Simulation summary

crystal, space group, system, theory, plasma energy of the free electrons [eV], expt.
MgZr2N3, Cmmm, -, "r²SCAN, from the optical spectrum", 5.17, -
Ca7MgPd, F-43m, -, "r²SCAN, from the optical spectrum", 3.28, -
LaTa2O6, P4/mmm, -, "r²SCAN, from the optical spectrum", 2.95, -
Sc7Ti2TaN10, C2/m, -, "r²SCAN, from the optical spectrum", 4.83, -
PdScTe, F-43m, "wavelength: 633, thickness: 10", "r²SCAN, from the optical spectrum", 4.07, -
Nd4SbTe3, Pm-3m, -, "r²SCAN, from the optical spectrum", 4.85, -
Zr2TiS3Cl3, Pmmn, "wavelength: 633, thickness: 10", "r²SCAN+rVV10, from the optical spectrum", 3.04, -
Sr2La3B24H4, I4/mmm, -, "r²SCAN, from the optical spectrum", 3.70, -
CdBi2O, Pmna, "wavelength: 1550, thickness: 10", "r²SCAN, from the optical spectrum", 1.17, -
BaTa3O8, Cmmm, -, "r²SCAN, from the optical spectrum", 2.39, -
Pb3SbTe2, Immm, -, "r²SCAN+rVV10, from the optical spectrum", 4.02, -
Ca3Sc4O8, Cmcm, -, "r²SCAN, from the optical spectrum", 2.72, -
NaSr3Ta4O12, Im-3, -, "r²SCAN, from the optical spectrum", 4.45, -
Hf2ONCl2, R3m, -, "r²SCAN, from the optical spectrum", 2.27, -
Zn6ScHfN6, P-3m1, -, "r²SCAN, from the optical spectrum", 2.69, -
Nb3Sb, Pm-3n, -, "r²SCAN, from the optical spectrum", 2.43, -
delta′-Ti2N, -, -, "r²SCAN, from the optical spectrum", 3.09, -
Tb3ThC2, R-3m, -, "r²SCAN, from the optical spectrum", 2.90, -
La2PbSe, P4/mmm, "wavelength: 633, thickness: 10", "r²SCAN, from the optical spectrum", 2.20, -
CaYSi4, I-4m2, -, "r²SCAN, from the optical spectrum", 4.66, -
Sc3Se4, Cmmm, -, "r²SCAN, from the optical spectrum", 3.40, -
1T-TaS2, P-3m1, -, "r²SCAN, from the optical spectrum", 4.79, "TaS2 (P63/mmc): plasma energy 2.98 eV (roughly, in the basal plane, from the integrated optical conductivity, on a single crystal)"
Na3AgGaVO4, R3m, "wavelength: 633, thickness: 10", "r²SCAN, from the optical spectrum", 3.76, -
CdIn, R-3m, -, "r²SCAN, from the optical spectrum", 9.13, -